Computed values

We ran HSEsol on Hf3Se in Cmcm and found that its theoretical band gap is 0.00 eV. We ran HISS+SOC on ZrTiZn in I4mm and found that its theoretical band gap is 0.00 eV. When CaPbSSe in R3m is calculated with MN12-SX, the theoretical band gap is 2.45 eV. When CdAg2GeSe2Te2 in C2 (ε_[010] = +1%, uniaxial) is calculated with M06-SX, the theoretical band gap is 0.85 eV. We ran HSE on In2ScLaO6 in R-3 (ε_[11-20] = +0.8%, uniaxial) and found that its theoretical band gap is 4.37 eV. When HfGeSi2O8 in Immm is calculated with HSE, the theoretical band gap is 4.61 eV. When Cu4YSi2 in I4/mmm is calculated with r²SCAN, the theoretical band gap is 0.00 eV. We ran GW (G₀W₀@HSE06) on Cd2Be2SSe3 in P3m1 and found that its theoretical band gap is 2.55 eV. We ran GLLB-SC on SnAgNaMgS4 in I-4 and found that its theoretical band gap is 3.10 eV. When CdZn2HgTe4 in Pm is calculated with HSE12, the theoretical band gap is 1.58 eV. We ran HSE on PtHfSr2O6 in C2/m and found that its theoretical band gap is 3.45 eV. When IrKF6 in R-3m is calculated with mTASK, the theoretical band gap is 0.47 eV. When Pb2SrSe3 in P-3m1 is calculated with LDA, the theoretical band gap is 0.88 eV. We ran HSE on Sr2BaCd in P4mm and found that its theoretical band gap is 0.00 eV. When VW2B4 in Immm is calculated with HSEsol, the theoretical band gap is 0.00 eV. We ran LDA on Pt6Mg2C in Fm-3m (in the unit cell of Mg2Rh6C) and found that its theoretical band gap is 0.00 eV. When HfBaSe3 in R-3c (in the unit cell of BaHfS3) is calculated with r²SCAN, the theoretical band gap is 0.85 eV. We ran LDA on CdSiN2 in I-42d (at 15 GPa) and found that its theoretical band gap is 2.31 eV. We ran M08-HX on Be4CsAs3 in P4/mmm and found that its theoretical band gap is 3.14 eV. When ordered Hf0.25Ti0.75N in Pmmm is calculated with HSE, the theoretical band gap is 0.00 eV. We ran DSH on ScGaAlN3 in P3m1 (+1.5% biaxial strain in the (0001) plane, other dimensions held) and found that its theoretical band gap is 2.84 eV. When B2NP in R3m is calculated with GFN1-xTB (tight binding), the theoretical band gap is 1.30 eV. We ran vdW-DF2 on GaAlSc6Si4 in C2/m (+1.6% biaxial strain in (001), no Poisson relaxation) and found that its theoretical band gap is 0.00 eV. We ran r²SCAN+rVV10 on TiSn2S2Se4 in P3m1 and found that its theoretical band gap is 0.47 eV. We ran TASK on MnSrCs2Br6 in Fm-3m and found that its theoretical band gap is 4.74 eV. When ordered HfS0.5Se1.5 in Pm is calculated with DD-RSH-CAM+SOC, the theoretical band gap is 1.12 eV. Measurements on HfS0.5Se1.5 (alloy, P-3m1) find a band gap of 1.35 eV (300 K, optical absorption edge). We ran HSE on ordered Mg0.5Zn0.5O in P4/nmm (ε_[100] = -1.5%, uniaxial) and found that its theoretical band gap is 3.81 eV. In experiments on Mg0.5Zn0.5O (alloy), the band gap is 4.5 eV (film, metastable solid solution). When Cs2LiInCl6 in P-3m1 (+1.5% uniaxial strain along [1-100]) is calculated with HSE, the theoretical band gap is 5.09 eV. When CaNiF6 in R-3 is calculated with DD-r²SCANH, the theoretical band gap is 6.72 eV. We ran GGA-PBEsol on Ti3Y in Cmcm and found that its theoretical band gap is 0.00 eV. We ran HSE on MnBa2O2Cl2 in I4/mmm (in the unit cell of Sr2MnO2Cl2) (remark: doubtful) and found that its theoretical band gap is 0.74 eV. We ran GW (G₀W₀@r²SCAN) on AlGa4P3As2 in Imm2 and found that its theoretical band gap is 1.90 eV.